Compound; Space group; Case; Theory; Remark; Result; lab value
indium gallium selenide InGaSe3; No. 194; -; DFT-PBEsol; -; volume 24.6 Å³ per atom; -
Na3RbF4; Pm-3m; -; PBE+D3; -; "shear modulus (VRH average) 19.85 GPa; Young's modulus E in the Hill approximation 49.99 GPa; maximum zone-centre vibrational frequency of the computational cell 398.1 cm⁻¹; energy relative to the ordered Cmmm structure 68.43 meV per atom"; -
ordered ZnS0.5Se0.5; No. 156; -; DFT-PBEsol; -; conduction-band effective mass 0.14 m_e; -
Cu2CaSiTe4; No. 121; -; DFT-PBE; -; hole conductivity effective mass (directional harmonic mean) 0.484 m_e; -
Sn2Ge6Se5Te3; No. 6; -; rVV10; -; "unit cell dimension a 8.994 Å; unit cell dimension b 4.163 Å; lattice parameter c 11.90 Å; volumetric mass density 5.408 g/cm3; average nearest-neighbor distance 2.713 Å; lattice angle β of the conventional cell 90.32 degrees"; -
AlB2N3; No. 8; [010], [100] shear strain component = +2.4%; HSE06@PBE; -; calculated Eg^dir 4.608 eV; -
zirconium titanium platinum silicide Zr2TiPtSi4; No. 6; ε_biax = -1% in the (100) plane; DFT-r2SCAN; -; volume 16.0 Å³ per atom; -
Cu-Rh-Al compound CuRhAl; No. 47; -; DFT (LDA); -; "DOS within ~0.2 eV of EF 0.378 states/eV per atom; mean Fermi velocity ⟨vF⟩ 7.120 10⁵ m/s"; -
indium gallium nitride In5GaN6; No. 146; -; GFN1-xTB (tight binding); -; lowest optical phonon frequency at Γ (imaginary shown as negative) 70.03 cm⁻¹; -
Hf-Re compound HfRe2; No. 194; -; DFT-PBE; -; DOS within ~0.4 eV of EF 0.864 states/eV per atom; -
Sc2Ge2Te5; No. 164; [1-100], [0001] shear strain component = +6.75%; rev-vdW-DF2; -; "average nearest-neighbor distance 2.907 Å; minimum first-shell coordination distance d_min of Sc 2.838 Å; maximum first-shell bond length around scandium 3.079 Å"; -
niobium tungsten selenide NbW3Se8; No. 187; ε_biax = +3% in the (0001) plane; DFT (LDA); -; DOS within ~0.4 eV of EF 0.229 states/eV per atom; -
manganese sulfide MnS; No. 194; under 20 GPa; DFT-PBEsol; -; calculated bandgap 0.00 eV; -
lithium nitride Li3N; No. 191; ε_biax = +2% in the (0001) plane; DFT-r2SCAN; -; "strain energy 4.180 meV per atom; average in-plane normal stress (+ tensile, − compressive) 2.938 GPa"; -
CrNbCSi; No. 160; ε_biax = +2% in the (0001) plane; WC; -; "DOS within ~0.2 eV of EF 0.945 states/eV per atom; mean Fermi velocity ⟨vF⟩ 2.476 10⁵ m/s; spin polarization near the Fermi level -4.84 %; maximum atom-resolved spin moment 0.325 μB"; -
molybdenum rhenium sulfide MoReS4; -; 2D slab, +4% equibiaxial in-plane strain; DFT-PBE; -; "DOS within ~0.2 eV of EF 0.433 states/eV per atom; strain energy 18.58 meV per atom; average in-plane stress (tensile positive) 2.905 N/m"; -
tungsten iridium oxide WIr3O8; No. 12; ε_biax = +1.5% in the (100) plane; DFT-PBEsol; -; volume 10.8 Å³ per atom; -
Fe2PtPd; P4/mmm; -; MACE-MPA-0 (machine-learned potential); -; bulk modulus K 186 GPa; -
BaSnP2O8; C2/m; -4.5% uniaxial strain along [010]; DFT-PBE; -; volume 14.6 Å³ per atom; unstrained BaSnP2O8 (C2/m): volume 14.13 Å³/atom (293 K, diffraction)
ordered Mg0.5Zn0.5Se; No. 160; -; revPBE; -; volume 26.5 Å³ per atom; -
ZrPtS2Se2; -; 2D slab; DFT-r2SCAN; doubtful; valence band maximum below the vacuum level 6.17 eV; -
barium lanthanum bismuth antimonide BaLaBi2Sb2; No. 8; -; r2SCAN+D3(BJ); -; DOS within ~0.2 eV of EF 0.564 states/eV per atom; -
Cu5AgSn2; Pmm2; -; MACE-MPA-0 (machine-learned potential); -; E_f 0.03 eV/atom; -
Al2PAs; R3m; +4.5% biaxial strain in the (0001) plane, other dimensions held; DFT-PBEsol; without LO-TO splitting; top zone-centre optical mode 388 cm⁻¹; -
tantalum tungsten molybdenum nitride Ta3WMo4N4; No. 99; ε_biax = -0.75% in the (001) plane; DFT-PBEsol; -; "DOS within ~0.4 eV of EF 0.312 states/eV per atom; strain energy 2.854 meV per atom; average in-plane normal stress (+ tensile, − compressive) -4.997 GPa"; -
Fe-Co compound FeCo7; No. 25; -; MACE-MPA-0 (machine-learned potential); -; bulk modulus K 179 GPa; -
Fe3Co2Mn; P4/mmm; -; DFT-PBE; -; volume 11.4 Å³ per atom; -
Fe-Co compound Fe4Co3; No. 166; -; EAM (force field); -; lowest optical phonon frequency at Γ (imaginary shown as negative) 42.87 cm⁻¹; -
ordered Sn0.5Si0.5O2; No. 3; ε_biax = -1% in the (001) plane; rigid-ion Morse (force field); -; volume 15.7 Å³ per atom; -
GeSe; -; 2D slab, -1.5% equibiaxial in-plane strain; GLLB-SC; -; calculated Eg^dir 1.262 eV; -
AgCu2Co2; R3m; -; vdW-DF-cx; -; "DOS within ~0.2 eV of EF 1.001 states/eV per atom; spin polarization near the Fermi level -67.75 %; maximum atom-resolved spin moment 1.633 μB"; -
CsYSn2O6; I-42m; -; SevenNet-l3i5 (machine-learned potential); -; volume 14.1 Å³ per atom; -